Crystal; Symmetry; Case; Theory; Result; lab value
LiNi2Si2; P-3m1; -; r²SCAN; "mass density 5.04 g/cc; decomposition energy (negative if stable) -11 meV per atom; atomisation energy per atom 4.51 eV/atom; DOS at the Fermi level 0.26 per eV per atom"; -
Lu2CoGa8; P4/mmm; -; r²SCAN; atomic volume 16.9 Å³/atom; -
LiVF3; Fddd; -; r2SCAN+rVV10; calculated electronic band gap 2.56 eV; -
Cr4FeBe7; P-3m1; -; r²SCAN; calculated electronic band gap 0.00 eV; -
Lu10MgMn12C18; I-43m; double counting: fixed, kelvin: 600; PBEsol+DMFT at 600 K with a fixed double counting, paramagnetic; "paramagnetic DMFT band gap 0.0 eV; mass renormalisation factor within DMFT 1.4; Sommerfeld parameter γ per f.u. in dynamical mean-field theory (DMFT) 102.2 mJ/(mol K²); max. long-lived local moment m_z (DMFT, PM phase) 0.3 Bohr magnetons; largest DMFT instantaneous local moment m_inst along the spin quantisation axis 1.94 Bohr magnetons"; -
Mn6Fe3Ga; I41md; -; r²SCAN; "maximum atomic magnetic moment μ_max 3.79 Bohr magnetons; FM stabilisation energy against the most favourable competing order -103.9 meV per magnetic atom"; -
magnesium tetrahydroaluminate (MgAl2H8); P2; -; r2SCAN+rVV10; atomic volume 9.2 Å³/atom; -
SrCr2O4; P21/m; -; r2SCAN+U; "mass density 4.82 g/cc; decomposition energy (negative if stable) -83 meV per atom"; -
CaF2; Fm-3m; -; diffusion Monte Carlo on cohesion (with LDA's fixed nodes, against r2SCAN+rVV10); DMC correction to E_coh -0.19 eV/atom; -
infinite-layer LaNiO2; -; -; r2SCAN+U+rVV10; heat of formation -2.44 eV/atom; -
orthorhombic BeSiN2; Pna21; -; r²SCAN; atomic volume 8.3 Å³/atom; volume = 8.36 Å³/atom (diffraction)
iron(II) chloride (FeCl2); C2/m; -; r2SCAN+U+rVV10; "mass density 3.25 g/cc; decomposition energy (negative if stable) -260 meV per atom"; FeCl2 (lawrencite, R-3m): density = 3.212 g/cm³ (298 K, X-ray diffraction)
BePdF6; C2; -; r²SCAN; heat of formation -2.12 eV/atom; -
Ca3Ni6B2; R-3m; -; PBE; atomic volume 15.3 Å³/atom; -
KYCd2Te4; C2/m; -; HSEsol; "calculated smallest valence-to-conduction band separation at the same k-point 2.42 eV; mass density 5.08 g/cc; decomposition energy (negative if stable) 69 meV per atom"; -
thallium tetrachlorozincate (Tl2ZnCl4); I-42m; -; an optimally tuned hybrid (PBE-based); "tuned fraction of short-range exact exchange 40.6 %; spread Ω of the Wannier function used in the optimal tuning 2.86 Å²"; -
MgCdSi2P4; Pc; gap: HSE06, wavelength: 589, thickness: 500; an independent-particle absorption spectrum (r2SCAN, shifted to HSE06's gap); "calculated offset of the absorption edge above E_g 0.48 eV; polarization anisotropy of the absorption onset 0.02 eV; optical absorption coefficient α at 589 nm 0.00 per μm; photovoltaic efficiency limit for an absorber thickness of 500 nm 5.8 %; refractive index n (λ = 589 nm) 3.17; birefringence at 589 nm 0.048"; -
Mg3Pd; Pnma; -; PBE; "mass density 3.66 g/cc; decomposition energy (negative if stable) 7 meV per atom; atomisation energy per atom 2.47 eV/atom; DOS at the Fermi level 0.43 per eV per atom"; -
RbAgCuF5; C2/c; -; r2SCAN+rVV10; "mass density 4.92 g/cc; decomposition energy (negative if stable) 39 meV per atom; atomisation energy per atom 3.57 eV/atom; DOS at the Fermi level 0.15 per eV per atom"; -
LuAgTe2; P-421m; -; r2SCAN+rVV10; "mass density 7.96 g/cc; decomposition energy (negative if stable) 5 meV per atom; atomisation energy per atom 4.19 eV/atom"; LuAgTe2 (trigonal, CuScS2 type, P3m1): density = 8.06 g/cm³ (X-ray)
KNi2P2; C2/m; -; r²SCAN; heat of formation -0.60 eV/atom; -
BiU2N2; I4/mmm; -; r²SCAN; heat of formation -1.41 eV/atom; -
Nb2V2O7F5; P1; -; r2SCAN+rVV10; decomposition energy (negative if stable) 43 meV per atom; -
SmMgIn; P-62m; (30-31) surface; r²SCAN; surface formation energy 1.18 J m-2; -